{"compound": "HfNb3In2", "space_group": "P1", "system": "-1% biaxial strain in the (001) plane", "method": "PBEsol", "volume [Å³ per atom]": 19.0}
{"compound": "Zr2Ti2Fe2As3", "space_group": "P1", "method": "PBEsol", "volume [Å³ per atom]": 15.0}
{"compound": "CrBiS2", "space_group": "C2/m", "method": "r2SCAN", "volume [Å³ per atom]": 21.9}
{"compound": "Ta2Cr3C2N3", "space_group": "P3m1", "method": "PBEsol", "volume [Å³ per atom]": 9.2}
{"compound": "rokühnite (H4FeO2Cl2)", "system": "+3% [001] uniaxial strain", "method": "vdW-DF-cx", "volume [Å³ per atom]": 11.6, "experiment": "unstrained H4FeO2Cl2 (C2/m): volume 12.06 Å³/atom (diffraction)"}
{"compound": "TaNb2MoC4", "space_group": "P-1", "system": "C2/m configuration", "method": "PBEsol", "volume [Å³ per atom]": 10.8}
{"compound": "C24H56BiI9N4", "space_group": "P-1", "system": "+3% [010] uniaxial strain", "method": "PBEsol", "volume [Å³ per atom]": 12.7, "experiment": "unstrained C24H56BiI9N4 (P-1): volume 12.49 Å³/atom (290 K, diffraction)"}
{"compound": "Hg2ZnSeTe2", "space_group": "P3m1", "method": "vdW-DF", "volume [Å³ per atom]": 34.5}
{"compound": "WTeO6", "space_group": "P6/mmm", "method": "PBEsol", "volume [Å³ per atom]": 14.8}
{"compound": "LaSn2TaO6", "space_group": "R-3", "method": "SevenNet-0 (machine-learned potential)", "volume [Å³ per atom]": 15.9}
{"compound": "HgBe4Se2Te3", "space_group": "R3m", "method": "MACE-MPA-0+D3(BJ) (machine-learned potential)", "volume [Å³ per atom]": 21.8}
{"compound": "C2H4N2S2", "space_group": "P21/c", "system": "under an applied pressure of 3 GPa", "method": "HSE06+D3(BJ)", "volume [Å³ per atom]": 10.4}
{"compound": "InZnVF6", "space_group": "P312", "system": "spins alternating (10-11) planes", "method": "PBEsol", "volume [Å³ per atom]": 15.9}
{"compound": "InGaP2", "space_group": "Pmm2", "method": "PBEsol+D3", "volume [Å³ per atom]": 18.1}
{"compound": "ordered HfSe1.25S0.75", "space_group": "Pm", "system": "ordered, space group Pm, 46% unlike pairs", "method": "HSE06+D3", "volume [Å³ per atom]": 24.9}
{"compound": "Sr2Pd4As3Pb", "space_group": "P-4m2", "system": "biaxially strained by -0.75% in the (110) plane", "method": "PBEsol", "volume [Å³ per atom]": 20.5}
{"compound": "NaAg2AlH6", "space_group": "Fm-3m", "method": "PBEsol", "volume [Å³ per atom]": 10.2}
{"compound": "V6SnGe", "space_group": "Pm-3", "method": "SevenNet-0 (machine-learned potential)", "volume [Å³ per atom]": 14.4}
{"compound": "SnHfGe2", "space_group": "Pmc21", "method": "PBEsol", "volume [Å³ per atom]": 23.3}
{"compound": "LiCd2InSe4", "space_group": "I-42m", "method": "PET-OMat-S (machine-learned potential)", "volume [Å³ per atom]": 28.5}
{"compound": "RbHgBr3", "space_group": "Pm-3m", "method": "LAK", "volume [Å³ per atom]": 36.0}
{"compound": "CTe2 (carbon ditelluride)", "space_group": "Cmce", "system": "under an applied pressure of 1.5 GPa", "method": "rVV10", "volume [Å³ per atom]": 29.4}
{"compound": "A15 Cr3Pt", "space_group": "Pm-3n", "system": "at 10 GPa", "method": "MACE-MPA-0 (machine-learned potential)", "volume [Å³ per atom]": 12.4, "experiment": "Cr3Pt (Pm-3n) at ambient pressure: volume 13.03 Å³/atom (diffraction)"}
{"compound": "HfOCl2", "space_group": "R3m", "system": "under an applied pressure of 0.5 GPa", "method": "vdW-DF3-opt2", "volume [Å³ per atom]": 18.1}
{"compound": "L12 FePd3", "space_group": "Pm-3m", "method": "PBEsol", "volume [Å³ per atom]": 14.0}
{"compound": "Hf2SnS2Se4", "space_group": "P3m1", "method": "HSE06+D3", "volume [Å³ per atom]": 24.9}
{"compound": "BaIrGe", "space_group": "P4/nmm", "method": "HSE06", "volume [Å³ per atom]": 29.1}
{"compound": "Cr2Pd3Pt5", "space_group": "Pm", "system": "non-spin-polarized", "method": "HSE06", "volume [Å³ per atom]": 14.3}
{"compound": "ZrV2C", "space_group": "Cmcm", "system": "biaxially strained by -1.2% in the (010) plane", "method": "PBEsol", "volume [Å³ per atom]": 12.3}
{"compound": "A15 trichromium silicide", "system": "biaxially strained by +3% in the (001) plane", "method": "SCAN", "volume [Å³ per atom]": 11.5, "experiment": "unstrained Cr3Si (Pm-3n): volume 11.81 Å³/atom (diffraction)"}
{"compound": "FeSi2 (iron disilicide)", "space_group": "Cmce", "system": "biaxially strained by +1.5% in the (100) plane", "method": "r2SCAN", "volume [Å³ per atom]": 12.5, "experiment": "unstrained FeSi2 (Cmce): volume 12.54 Å³/atom (diffraction)"}
{"compound": "Ca2Rh3Pt", "space_group": "R-3m", "system": "under an applied pressure of 5 GPa", "method": "r2SCAN-L", "volume [Å³ per atom]": 17.5}